Computed values

Compound  Space group  Method  Remark  Cell volume per atom [A^3/atom]  measured
ZnLiRbSe₂  I4̄m2, #119  DFT-r2SCAN  -  24.4  -
HgCd₄S₂Se₃  Cm, #8  PET-OMAD-S+D3(BJ) (machine-learned potential)  -  26.0  -
Be₄Cd₂Se₅S  P1, #1  DFT-HSE06  -  19.8  -
cubic perovskite SRO  -  WC  doubtful  12.1  SrRuO3 (Pnma): volume 12.08 Å³/atom (diffraction)
AlLaSe₂  Pmc2₁, #26  DFT-PBEsol  -  23.9  -
C40 tantalum disilicide  P6₄22, #181  DFT-r2SCAN  -  14.4  volume 14.47 Å³/atom (diffraction)
Sc₃Sb₂Te  C2/m, #12  DFT-r2SCAN  -  25.5  -
Ta2MoSi2  P4/mbm  DFT-PBEsol  -  15.0  -
Cd₂STe  R3m, #160  Stillinger-Weber (force field)  -  29.1  -
Ni5SnSe2  I4/mmm  rVV10  -  16.0  -
Sc₅SiS₅  C2/m, #12  DFT-PBEsol  -  19.0  -
Bi₂Ba₂O₅  Pnma, #62  DFT-PBEsol  -  20.9  -
InLaSe3  P21/m  DFT-PBEsol  -  28.5  -
Zn₃IrLa₄  Fmmm, #69  DFT-r2SCAN  -  25.4  -
Ge₃Si₆C  R3m, #160  SevenNet-l3i5 (machine-learned potential)  -  19.2  -
La4AsTe3  R-3m  DFT-PBEsol  -  31.6  -
Au₂Ta  Cmmm, #65  HSE12s  -  17.1  -
AsSe₂  C2/m, #12  rVV10  -  25.9  -
Ti6RuFe  I4/mmm  DFT-PBEsol  -  14.9  -
Li2BaSiSTe2Se  Cm  DFT-r2SCAN  -  27.6  -
In4Sb4Se3S  Cm  HSE06+D3  -  33.3  -
In₃Pt₂RhLa₃  P6̄2m, #189  DFT-r2SCAN  -  23.8  -
SnYSi  Fdd2, #43  HISS  -  23.8  -
CaYSe2F  P4/nmm  DFT-PBEsol  -  22.1  -
Fe3CoNi6  P21/m  DFT-PBEsol  -  10.6  -
Cd2SiGeP4  I-4  DFT-HSE06  -  21.8  -
Ga₂YLa  I4/mmm, #139  PET-OMAD-S (machine-learned potential)  -  23.7  -
BiSbV₂O₈  I4̄, #82  DFT-PBEsol  -  12.2  -
Ta4Se3S3  Pm  DFT-HSE06  -  18.8  -
In₂ZnLa₃  P3̄m1, #164  PET-MAD-S 1.6 (machine-learned potential)  -  29.3  -
Ga2SbAs  Cmmm  DFT-PBEsol  -  27.2  -
AlAsSiS  P3m1, #156  HSE06+D3  -  22.8  -